DFT results

HSE06@PBE predicts that Br substituting for S (site 4 of 5) in a sheet of W2MoS5Se (1 in 15) (remark: doubtful) has an ionization energy of 4.68 eV.
HSE06@PBE predicts that a (001)-oriented rutile hafnium oxide surface (8.1-Å-thick slab) has an ionization energy of 6.48 eV.
Measurements on GaSe (P-6m2) find an ionisation energy of 5.4 eV (ultraviolet photoemission in ultrahigh vacuum). LDA predicts that a sheet of GaSe (P-6m2) (3 layers) has an ionization energy of 5.52 eV.
LAK gives the (110) surface of GeSe2 (I-42d) (15.0 Å film) an ionization energy of 6.45 eV.
HSE06@PBE gives the (11-20) surface of GaAlO3 (R3c) (9.8 Å film) an ionization energy of 8.41 eV.
PBEsol gives a sheet of WMoS2Te2 (Cm) (1 layer) (remark: doubtful) an ionization energy of 4.45 eV.
PBE gives a (11-20)-oriented MgPbSSe surface (#160) (6.1-Å-thick slab) an ionization energy of 4.57 eV.
rev-vdW-DF2 predicts that a (001) film of O3PdSr2 (approximately 13 Å thick, with Ca on the outermost Sr sites) has an ionization energy of 3.89 eV.